PET-MAD-S 1.6 (machine-learned potential) predicts that CaAuAs (P-6m2) has an energy of formation of -0.95 eV per atom. PBEsol predicts that In6P2As3Sb (Pmm2, orthorhombic) (remark: without LO-TO splitting) has a top optical phonon of 316 cm⁻¹. LDA gives Na2LiSb (Fm-3m, cubic) (remark: doubtful: it includes the strain energy of another functional's geometry) an energy of mixing from Li3Sb and Na3Sb in the Fm-3m structure of 110.2 meV/atom. SevenNet-l3i5 (machine-learned potential) predicts that Ca2Pt3Sn (R-3m) has a bulk modulus of 115 GPa. rVV10 predicts that CaPS3 (R-3, rhombohedral) has a bulk modulus of 27 GPa. SCAN gives ScPdAg (I4mm, tetragonal) an energy of formation of -0.66 eV per atom. PET-OMAD-S (machine-learned potential) predicts that HfRuIrGa (F-43m) has a volume of 15.1 Å³ per atom. HSE06 gives D019 WCo3 (P6_3/mmc, hexagonal) ((10-10) in-plane biaxial strain of +1.5%) (remark: doubtful) a volume of 11.8 Å³ per atom. When unstrained WCo3 (P63/mmc) is measured, the volume is 11.69 Å³/atom (diffraction). HSE06 predicts that MoRu2IrAl2 (I4mm, tetragonal) has a density of states within about 0.4 eV of the Fermi level of 0.334 states/eV per atom. r2SCAN predicts that Be2Zn3CdSe2Te4 (C2, monoclinic) (ε_[100] = -1%, uniaxial) (remark: without LO-TO splitting) has a top optical phonon of 460 cm⁻¹. r2SCAN gives Li2MgCdSb2 (P-4m2, tetragonal) (remark: doubtful) a mean electron mass of 0.19 electron masses. PBEsol gives LaRuNAs (P4/nmm, tetragonal) an energy of formation of -0.89 eV per atom.